Compound	Symmetry	Case	Method	Remark	Formation enthalpy [eV atom⁻¹]	expt.
monoclinic HfO₄Ti	#7	-	PBEsol	-	-3.40	HfO4Ti (orthorhombic alpha-PbO2 type, disordered, Pbcn): formation enthalpy = -2034 kJ/mol (powder, 298 K, oxide-melt solution calorimetry with tabulated oxide enthalpies)
rhombohedral Co₄GaMn₂Si	#166	-	r²SCAN	doubtful: it includes the strain energy of another functional's geometry	-0.39	-
orthorhombic Hf₂O₈TiZr	#21	-	MACE-MPA-0 (machine-learned potential)	-	-3.53	-
hexagonal AlGaInN₃	#186	-	LDA	doubtful: it includes the strain energy of another functional's geometry	-0.78	-
orthorhombic Hf₃O₈Ti	#21	-	SevenNet-l3i5 (machine-learned potential)	-	-3.42	-
cubic Cd₃Sb₂	#224	-	PBEsol	-	0.15	Cd3Sb2 (phase not stated): formation enthalpy = -4 kcal/mol
orthorhombic Co₂MnNi	#25	-	PBEsol	doubtful: it includes the strain energy of another functional's geometry	0.08	-
cubic KMgNbO₆W	#216	-	PBE	-	-2.17	-
rhombohedral Bi₂FeO₆Sc	#146	-	PBE	doubtful: it includes the strain energy of another functional's geometry	-1.74	-
trigonal Co₃Ni₄Sn₄	#156	-	MACE-MPA-0 (machine-learned potential)	-	-0.05	-
rhombohedral Cu₃LiO₂	#166	-	r2SCAN+D3(BJ)	doubtful: it includes the strain energy of another functional's geometry	-0.77	-
AlBNAs	P3m1	-	LDA	-	-0.46	-
tetragonal Cd₂O₆ScV	#123	-	PBEsol	-	-1.87	-
orthorhombic Si₉SnW₅	#42	-	PBE	-	-0.18	-
monoclinic CoCr₂O₆Tl	#12	-	PBE+U	-	-1.73	-
β-Si3N4	P63/m	started as P63	r2SCAN+rVV10	doubtful: it includes the strain energy of another functional's geometry	-1.39	formation enthalpy = -828 kJ/mol (powder, 298.15 K, fluorine combustion calorimetry)